{"compound": "C3Si7", "space_group": "I-4m2", "method": "DFT (r2SCAN)", "remark": "without LO-TO splitting", "maximum zone-center phonon frequency (no LO-TO splitting) [1/cm]": 792}
{"compound": "YNi2Si2", "space_group": "I4/mmm, tetragonal", "observed": "a = 3.955, c = 9.568 Å (powder, X-ray diffraction)", "method": "DFT-PBEsol", "mass density [g cm⁻³]": 5.987, "mean distance to the closest neighbouring atom [Å]": 2.428, "cell length a [Å]": 3.925, "lattice parameter c [Å]": 9.448, "⟨d_NN⟩ (Y site, 16-fold coordination) [Å]": 3.048}
{"compound": "rock-salt ScSe", "system": "-2% equibiaxial strain in (001)", "method": "WC", "density of electronic states g(E) within roughly 0.2 eV on either side of the Fermi level [states/eV per atom]": 0.598, "average Fermi velocity [10⁵ m/s]": 6.560}
{"compound": "YAlF6", "space_group": "Fm-3m, cubic", "method": "DFT-PBEsol", "bulk modulus [GPa]": 98}